Q: What does r2SCAN give for SmVO4 [I41/amd]?
A: The volume is 14 Å³ per atom.
Experiment gives it a volume of 13.89 Å³/atom (diffraction).

Q: What does PBEsol give for LaHoO2Te [P4/mmm]?
A: The volume is 20 Å³ per atom.